{"formula": "LiInSn2O6", "sg": "R3", "xc": "GGA-PBEsol", "volume [Å³ per atom]": 12.0}
{"formula": "ZrN", "sg": "P6₃/mmc, #194", "xc": "GGA-PBEsol", "volume [Å³ per atom]": 12.3, "measured": "ZrN (Fm-3m): volume 11.99 Å³/atom (diffraction)"}
{"formula": "Mn6AuGaC2", "sg": "P4/mmm", "case": "+0.5% biaxial strain in the (100) plane", "xc": "GGA-PBE", "volume [Å³ per atom]": 12.0}
{"formula": "GeSi₃O₈", "sg": "P3, #143", "case": "at 1.5 GPa", "xc": "PET-OMAD-S+D3(BJ) (machine-learned potential)", "volume [Å³ per atom]": 15.2}
{"formula": "LiCrAsO4", "sg": "Pnma", "xc": "PBE+U", "volume [Å³ per atom]": 11.6}
{"formula": "Li4CaZnSn2", "sg": "R-3m", "xc": "GGA-PBE", "volume [Å³ per atom]": 19.9}
{"formula": "SiC", "sg": "P3m1, #156", "case": "-1.5% (0001) biaxial strain", "xc": "GGA-PBE", "volume [Å³ per atom]": 10.2, "measured": "unstrained SiC (R3m): volume 10.33 Å³/atom (diffraction)"}
{"formula": "HfNiSi2", "sg": "Pmn21", "case": "+1.5% uniaxial strain along [100]", "xc": "GGA-PBE", "volume [Å³ per atom]": 14.3}
{"formula": "NaBiTi₂O₆", "sg": "C2/m, #12", "xc": "r²SCAN", "volume [Å³ per atom]": 15.3}
{"formula": "In₂GaAlP₄", "sg": "R3m, #160", "case": "ε_[11-20] = -1.2%, uniaxial", "xc": "PET-MAD-S 1.6+D3(BJ) (machine-learned potential)", "volume [Å³ per atom]": 22.5}
{"formula": "MoSn₂", "sg": "I4/mmm, #139", "xc": "MACE-MPA-0 (machine-learned potential)", "volume [Å³ per atom]": 19.6}
{"formula": "NiSi", "sg": "Pmmn, #59", "case": "+2.4% (001) biaxial strain", "xc": "GGA-PBE", "volume [Å³ per atom]": 12.1, "measured": "unstrained NiSi (Pnma): volume 12.09 Å³/atom (diffraction)"}
{"formula": "Zn₃S₂Se", "sg": "P3m1, #156", "xc": "Stillinger-Weber (force field)", "volume [Å³ per atom]": 20.9}
{"formula": "InBNP", "sg": "P3m1, #156", "case": "at 4 GPa", "xc": "GGA-PBEsol", "volume [Å³ per atom]": 13.3}
{"formula": "Au₅HBr₄", "sg": "I4/mmm, #139", "xc": "DFT-LDA", "volume [Å³ per atom]": 23.8}
{"formula": "CdZnSe₂", "sg": "P-4m2, #115", "xc": "PET-OMAD-S (machine-learned potential)", "volume [Å³ per atom]": 25.1}